Calculated properties

GeP in R-3m
functional: DFT (LDA)
mean atomic volume: 21 Å³/atom
measured: GeP (C2/m): volume 20.75 Å³/atom (90 K, diffraction)

C$_{2}$H$_{6}$Mg in P2$_{1}$/c, no. 14, on the lattice of C2H6Zn
functional: GW (G₀W₀@HSE06)
theoretical minimum direct band gap: 5.221 eV

Na$_{3}$Ba$_{3}$Sb$_{2}$Bi in P$\bar{6}$2m, no. 189, +3.6% shear strain between [11-20] and [0001]
functional: DFT-PBEsol
directionally averaged hole effective mass (harmonic mean): 0.204 m0
strain energy: 3.355 meV/atom
shear stress σ$_{s}$: 0.858 GPa

BaPb$_{2}$Te$_{3}$ in P$\bar{3}$m1, no. 164
functional: DD-r2SCANH
photon energy at which the absorption coefficient reaches 10 μm⁻¹: 2.374 eV
R(589 nm): 39.04 %
index of refraction at 589 nm: 4.330
k at 589 nm: 0.075
index of refraction at 193 nm: 0.910
k at 193 nm: 1.215

AgIn$_{2}$Bi in R3m, no. 160
functional: SevenNet-0 (machine-learned potential)
isotropic shear modulus μ (Hill approximation): 3.74 GPa
VRH Young's modulus: 10.90 GPa
c$_{11}$: 46.11 GPa
c$_{12}$: 39.06 GPa
c$_{13}$: 40.46 GPa
c$_{33}$: 48.63 GPa

Sr2ScNbO6 in P4/mbm
functional: DFT-PBEsol
mean atomic volume: 13 Å³/atom

In$_{2}$SnCl$_{4}$ in C2/m, no. 12
functional: DFT-PBEsol
remark: doubtful
direction-averaged optical dielectric constant: 4.639
directionally averaged long-wavelength refractive index: 2.154

V6NiP in P3
functional: DFT-PBEsol
density of states N(E) averaged over approximately E$_{F}$ ± 0.4 eV: 1.103 states/eV per atom
isotropic shear modulus μ (Hill approximation): 107.8 GPa
VRH Young's modulus: 277.9 GPa
highest phonon frequency at q = 0 for the cell used in the calculation: 346.0 cm^-1
relative energy E$_{rel}$ (reference: Pm$\bar{3}$ ordering): -27.98 meV/atom
Poisson's ratio (Hill): 0.290

Cu$_{3}$As$_{2}$O$_{8}$ in P$\bar{1}$, no. 2
functional: r2SCAN+rVV10
remark: not the ground state; doubtful: it includes the strain energy of another functional's geometry
E$_{f}$: -1.1 eV per atom
measured: Cu3As2O8 (P21/c): formation enthalpy -1522.6 kJ/mol (298 K)

In$_{3}$BN$_{2}$P$_{2}$ in P3m1, no. 156
functional: AM05
density of states N(E) averaged over approximately E$_{F}$ ± 0.2 eV: 0.101 states/eV per atom

Co$_{2}$Al$_{3}$ in I4/mmm, no. 139
functional: DFT-r2SCAN
a-axis lattice constant: 2.924 Å
lattice constant c: 14.20 Å
calculated density: 5.438 g/cm^3
mean nearest-neighbour (NN) spacing: 2.432 Å

Lu$_{3}$GeS$_{2}$ in C2/c, no. 15
functional: DFT-PBEsol
E$_{f}$: -1.7 eV per atom

Fe$_{3}$CoNi$_{8}$ in Cmmm, no. 65, +1.5% biaxial strain in the (001) plane
functional: DFT-HSE06
mean atomic volume: 11 Å³/atom

HfSb in P63/mmc
functional: SCAN
density of states N(E) averaged over approximately E$_{F}$ ± 0.2 eV: 0.352 states/eV per atom

Si2S3Se in P-1, P-1 order with 0% unlike pairs
functional: HSE06+D3
mean atomic volume: 27 Å³/atom

NpPt2Ge2 in I4/mmm
functional: rVV10
remark: not the ground state; doubtful: it relaxed to a cell whose proportions differ from the given one's by over 8%
E$_{f}$: -0.5 eV per atom

MgSc$_{4}$Al$_{5}$ in P4/mmm, no. 123, +1.5% biaxial strain in the (001) plane
functional: DFT-r2SCAN
out-of-plane strain normal to (001): -2.274 %

Ni$_{3}$In$_{2}$Se$_{2}$ in R$\bar{3}$m, no. 166
functional: optB88-vdW
density of states N(E) averaged over approximately E$_{F}$ ± 0.2 eV: 0.579 states/eV per atom

TaReTe$_{4}$ in Pmma, no. 51
functional: HSEsol
photon energy at which the absorption coefficient reaches 10 μm⁻¹: 1.305 eV
R(589 nm): 42.51 %
index of refraction at 589 nm: 4.462
k at 589 nm: 1.101
index of refraction at 193 nm: 1.527
k at 193 nm: 2.367

C$_{26}$H$_{16}$O$_{2}$ in P2$_{1}$/c, no. 14
functional: rev-vdW-DF2
theoretical bandgap: 1.8 eV

Ta4W5 in P-3m1
functional: SCAN
mean atomic volume: 16 Å³/atom

NbRu$_{5}$RhAl$_{5}$ in I$\bar{4}$m2, no. 119
functional: DFT-PBEsol
c$_{33}$: 382.2 GPa
c$_{44}$: 114.9 GPa
Poisson's ratio (Hill): 0.280
speed of sound (longitudinal, polycrystalline): 6.699 km s⁻¹
v$_{t}$ (polycrystal): 3.705 km s⁻¹
Debye temperature derived from elastic moduli: 515.5 K

MnCr3Te4 in P-42m
functional: DFT-r2SCAN
mean atomic volume: 30 Å³/atom

AuIn in Pnma, +3.6% uniaxial strain along [100]
functional: DFT-HSE06
remark: doubtful
strain energy: 2.845 meV/atom

Li$_{3}$NbS$_{3}$Se in R3m, no. 160
functional: DFT (LDA)
remark: doubtful
directionally averaged hole effective mass (harmonic mean): 1.787 m0

AlHf$_{2}$NbO$_{8}$ in I$\bar{4}$m2, no. 119
functional: DFT-HSE06
photon energy at which the absorption coefficient reaches 10 μm⁻¹: 5.677 eV
R(589 nm): 10.97 %
index of refraction at 589 nm: 1.990
k at 589 nm: 0.000
index of refraction at 193 nm: 2.525
k at 193 nm: 0.373

C15 UOs$_{2}$
functional: DFT-PBEsol
a-axis lattice constant: 7.439 Å
calculated density: 19.96 g/cm^3
mean nearest-neighbour (NN) spacing: 2.782 Å
measured: a = 7.497 Å (MgCu2 type), density 19.42 g/cm³ (MgCu2 type (C15), 297 K, X-ray powder diffraction)

Rh$_{3}$NiAl$_{6}$ in Amm2, no. 38, at 8 GPa
functional: DFT-r2SCAN
maximum first-shell bond length around rhodium: 3.041 Å
relative change in volume ΔV/V$_{0}$: -4.102 %

In$_{4}$AlP$_{4}$Sb in Imm2, no. 44, -1.5% biaxial strain in the (001) plane
functional: DFT-PBEsol
median of the energy distribution of optical transitions: 3.826 eV
strain energy: 3.267 meV/atom
average in-plane normal stress (+ tensile, − compressive): -1.354 GPa

ThCr2Si2-type BaNi$_{2}$As$_{2}$
functional: DFT (LDA)
mean atomic volume: 19 Å³/atom

BAl$_{4}$As$_{4}$Sb in I$\bar{4}$m2, no. 119
functional: Hartree-Fock
theoretical bandgap: 6.3 eV

BaNiSn3 in I4mm
functional: SevenNet-l3i5 (machine-learned potential)
E$_{f}$: -0.5 eV per atom